First-principles data

Task: estimate the PET-OMat-S+D3(BJ) (machine-learned potential) result for monoclinic Ga₂S₃ (Cc, #9).
Answer: volume per atom 21 Å³/atom
As measured, it has a volume of 21.34 Å³/atom (294 K, diffraction).

Task: estimate the PBEsol result for the Ti-Rh-Al compound TiRh₂Al₃ (Pm, #6).
Answer: softest optical mode frequency at q = 0 (negative if unstable) 105.1 cm^-1, electron-phonon coupling strength λ 0.419 and average distance an electron travels between collisions at 300 K 3.943 nm

Q: What does AM05 give for Sc₂GaAlN₄ (scandium gallium aluminum nitride) (I4̄, #82)?
A: The volume per atom is 13 Å³/atom.

Q: What does PBEsol give for SrCaAuP (strontium calcium gold phosphide) (F4̄3m, #216)?
A: The softest optical mode frequency at q = 0 (negative if unstable) is 78.58 cm^-1 and the optical birefringence (extraordinary minus ordinary) is 0.000.

Task: estimate the GFN1-xTB (tight binding) result for rock-salt CTi (Fm3̄m, #225) (+1% uniaxial strain along [110]).
Answer: volume per atom 10 Å³/atom
In the lab, unstrained CTi (Fm-3m) shows a volume of 10.13 Å³/atom (diffraction).

Task: estimate the r2SCAN result for the Ti-In compound Ti₂In (Cmcm, #63) (-2.25% biaxial strain in the (001) plane) (remark: without LO-TO splitting).
Answer: ω_max(Γ) 299 cm^-1

Q: What does rSCAN give for Br₆Ge₂Pb (C2/m, #12) (remark: doubtful: it includes the strain energy of another functional's geometry)?
A: The ΔH_f is -0.8 eV/atom.

Task: estimate the rev-vdW-DF2 result for the Au-Ag-Zn compound Au₂AgZn₄ (R3̄m, #166).
Answer: average DOS within approximately ±0.2 eV of the Fermi level 0.276 states/eV per atom

Task: estimate the PBEsol result for BaCaAu₄Si₄ (barium calcium gold silicide) (Cmmm, #65).
Answer: ΔH_f -0.5 eV/atom

Task: estimate the MACE-MPA-0 (machine-learned potential) result for the Ag-Sn compound Ag₅Sn₂ (P4/mmm, #123) (remark: without LO-TO splitting).
Answer: ω_max(Γ) 139 cm^-1

Q: What does r2SCAN give for InAl3N4 (Pmm2)?
A: The softest optical mode frequency at q = 0 (negative if unstable) is 144.2 cm^-1, the average lattice thermal conductivity at 300 K is 84.59 W/m-K and the mean κ_lat of the monoisotopic crystal at T = 300 K is 84.94 W/m-K.

Q: What does LDA (VWN)+SOC give for AlMoPt6 (P4/mmm)?
A: The average DOS within approximately ±0.2 eV of the Fermi level is 0.730 states/eV per atom.

Q: What does PBEsol give for the Hf-W-Pd compound Hf₂WPd (Cmmm, #65)?
A: The volume per atom is 18 Å³/atom.

Q: What does r2SCAN+rVV10 give for LaNiAl4Ge2 (R-3m) (+2% biaxial strain in the (0001) plane)?
A: The average DOS within approximately ±0.2 eV of the Fermi level is 0.217 states/eV per atom, the total energy per atom referenced to zero strain is 9.413 meV atom⁻¹ and the average in-plane stress (tensile positive) is 3.755 GPa.

Q: What does PET-MAD-S 1.6 (machine-learned potential) give for Sr₂CuO₄ (strontium copper oxide) (I4/mmm, #139)?
A: The volume per atom is 13 Å³/atom.

Q: What does mBEEF give for GeSiC (P3m1)?
A: The average DOS within approximately ±0.2 eV of the Fermi level is 0.171 states/eV per atom.

Q: What does PBEsol give for Pt4AgTiCu4 (Pmmm) (at 10 GPa)?
A: The average DOS within approximately ±0.2 eV of the Fermi level is 0.491 states/eV per atom.

Task: estimate the PBEsol result for In3Ga2N4As (R3m) (+1.5% uniaxial strain along [0001]).
Answer: softest optical mode frequency at q = 0 (negative if unstable) 42.74 cm^-1

Task: estimate the DD-PBE0 result for Ca2SSe (R-3m) (+0.75% uniaxial strain along [0001]).
Answer: calculated VBM–CBM gap 3.3 eV

Q: What does HISS give for As₄Ba₃P₂Sr₃ (P6̄2m, #189)?
A: The effective mass of electrons is 0.28 m_e.

Q: What does HSE06 give for matlockite (PbFCl) (P4/nmm)?
A: The ΔH_f is -1.8 eV/atom.
In the lab, it shows a formation enthalpy of -534.7 kJ/mol (298 K).

Q: What does r2SCAN+SOC give for W₂TaVC₂ (tungsten tantalum vanadium carbide) (Cm, #8)?
A: The ΔH_f is -0.3 eV/atom.

Task: estimate the PBEsol result for the Zn-Zr compound ZnZr (P3̄m1, #164) (on the lattice of MgZr) (remark: doubtful: a control may not isolate what it is meant to, or may not be quite as described).
Answer: in-plane ρλ product 11.97 10⁻¹⁶ Ω m² and c-axis resistivity–mean free path product 10.32 10⁻¹⁶ Ω m²

Q: What does rSCAN give for HfNbC₂ (hafnium niobium carbide) (R3̄m, #166) (+1% biaxial strain in the (11-20) plane) (remark: doubtful: the average over energy may be far from the value at the Fermi level itself, and can even change the other way)?
A: The average DOS within approximately ±0.2 eV of the Fermi level is 0.318 states/eV per atom.

Task: estimate the WC result for the Cs-Li-Bi compound Cs₃Li₃Bi₂ (R3̄m, #166) (remark: without LO-TO splitting).
Answer: ω_max(Γ) 426 cm^-1

Task: estimate the HISS result for In5PAs2Sb2 (C2/m) (+2.25% shear strain between [001] and [010]).
Answer: average DOS within approximately ±0.2 eV of the Fermi level 0.339 states/eV per atom, total energy per atom referenced to zero strain 0.946 meV atom⁻¹ and shearing stress (τ) 0.567 GPa

Q: What does LDA give for Hf₂GaC (hafnium gallium carbide) (P6₃/mmc, #194)?
A: The volume per atom is 16 Å³/atom.

Task: estimate the r2SCAN result for the K-Ca-Cd-Bi compound K₂CaCdBi₂ (P4̄m2, #115).
Answer: volume per atom 36 Å³/atom

Q: What does r2SCAN give for RbPtO6Cl (P312)?
A: The softest optical mode frequency at q = 0 (negative if unstable) is 66.92 cm^-1, the mean high-frequency relative permittivity is 4.237, the mean long-wavelength refractive index is 2.058 and the optical birefringence (extraordinary minus ordinary) is -0.671.

Q: What does r2SCAN+D3(BJ) give for As₂Ba₃H₃Mg₃Sb (R3, #146) (remark: doubtful: it includes the strain energy of another functional's geometry)?
A: The ΔH_f is -1.0 eV/atom.

Task: estimate the LAK result for Ba4P2IBr (P2/m).
Answer: volume per atom 40 Å³/atom

Q: What does PET-OMat-S+D3(BJ) (machine-learned potential) give for Bi₄Rh₄S₃Se (R3, #146)?
A: The volume per atom is 20 Å³/atom.